DFT results

DFT (LDA) predicts that an isolated sheet of monoclinic WReS$_4$ [Cm] (2 layers) has a work function of 4.52 eV. DFT-PBEsol gives N substituting for O (next to 1 W) in WMoO6 [P4mm] (16.7% N) a lattice constant a of 5.325 Å and a change in volume per atom of 1.370 %. TPSS gives trigonal Sn$_3$Si$_5$GeC$_9$ [P31m] (remark: doubtful: it includes the strain energy of another functional's geometry) a formation energy of 0.20 eV per atom. DFT-PBEsol gives chalcopyrite AGSe a formation energy of -0.41 eV per atom. Experimentally, it has a formation enthalpy of -239.4 kJ/mol (298 K, EMF). AM05 predicts that rhombohedral ScSbSe$_2$Te [R3m] (remark: doubtful: the gap is so narrow that the bands may be inverted) has a hole mass (harmonic mean over directions) of 0.185 m_e. revPBE gives antimony replacing tin (SbSn) in a sheet of ZrSn$_2$S$_6$ (1 in 6) (remark: doubtful: it includes the strain energy of another functional's geometry) a substitution energy of 0.64 eV. r2SCAN+D3(BJ) predicts that a neutral Se vacancy (site 4 of 4) in WMo3S4Se4 [Cm] (24-atom cell) has a calculated widest gap near the Fermi level of 0.200 eV and a calculated gap between filled and empty levels of 0.200 eV. DFT-r2SCAN gives rutile titania a volume of 10.5 Å³ per atom. As measured, it has a volume of 10.41 Å³/atom (diffraction). DFT-PBEsol gives neutral chromium on the boron site (CrB) in orthorhombic chromium monoboride [Cmcm] (24-atom cell, Cr-rich) a formation energy of 3.58 eV. DFT-PBEsol gives a neutral zinc-site vacancy (VZn) (site 1 of 6) in monoclinic ordered ZnS$_{0.5}$Se$_{0.5}$ [Cm] (36-atom cell) (remark: doubtful) a net spin moment of the cell of 0.139 μB and a largest spin moment on one atom of 0.022 μB. DFT-PBEsol gives cubic ZrTi$_3$Pd$_4$Sn$_4$ [P-43m] a hole mass (harmonic mean over directions) of 0.844 m_e, a shear modulus (Hill average) of 54.85 GPa, a Young's modulus (Hill average) of 144.6 GPa, a highest zone-centre vibration of the computed cell of 236.1 cm⁻¹, an energy of mixing from TiPdSn and ZrPdSn in the F-43m structure of 9.967 meV/atom and a Poisson's ratio (Hill average) of 0.318. PBE+D3 predicts that monoclinic SiGeAs$_2$O [P2$_1$] has a hole mass (harmonic mean over directions) of 0.439 m_e and an energy of mixing from Si2As2O and Ge2As2O in the Cmc21 structure of -10.31 meV/atom. DFT-PBEsol gives tetragonal ordered ZnSe$_{0.5}$Te$_{0.5}$ [P-4m2] a lattice constant a of 4.147 Å and a lattice constant c of 5.840 Å. DFT-PBEsol gives the (100) tetragonal Sr$_2$HfTiO$_6$ surface [I4/m] (11.3 Å film) an electron affinity of 3.21 eV. WC predicts that the (11-20) rhombohedral ordered CdS$_{0.5}$Se$_{0.5}$ surface [R3m] (6.4 Å film) has an ionization energy of 5.79 eV. DFT-PBEsol gives orthorhombic ordered Ge$_{1.5}$Si$_{1.5}$N$_4$ [Imm2] an electron effective mass of 0.38 electron masses. DFT-PBE gives a thin (10-10)-oriented layer of niobium mononitride (about 8 Å thick, with Hf for the outermost Nb) a work function of 3.85 eV. PBE+D3(BJ) gives an isolated sheet of rhombohedral MoAsBr [R3m] (2 layers) a cleavage energy of 0.91 J/m². DFT-PBEsol predicts that the (010) monoclinic Pt$_6$STe$_5$ surface [Cm] (5.8 Å film) has a work function of 4.65 eV. DFT-PBEsol gives cubic ordered CdTe$_{0.25}$S$_{0.75}$ [P-43m] a density of 5.182 g/cm³, a mean distance to the nearest neighbour of 2.576 Å, a lattice constant a of 5.998 Å, a mean distance from Te to its 4 nearest neighbours of 2.746 Å and a mean distance from S to its 4 nearest neighbours of 2.551 Å. DFT-PBEsol predicts that a neutral Sb vacancy in Li6SbBi [R-3m] (under -0.5% of biaxial strain in the (0001) plane ({111} on the underlying cubic axes), 32-atom cell) has a mean outward shift of the defect site's first shell of neighbours of -0.070 Å and a largest shift of a host atom of 0.173 Å. DFT-PBEsol predicts that the (11-20) rhombohedral WRu surface [R-3m] (6.9 Å film) has a work function of 4.34 eV. HSE03 predicts that the (11-20) trigonal ScInAlN$_3$ surface [P3m1] (9.4 Å film) has an ionization energy of 4.65 eV. DFT (LDA) predicts that a thin (110)-oriented layer of NiW (about 9 Å thick) has a work function of 4.71 eV.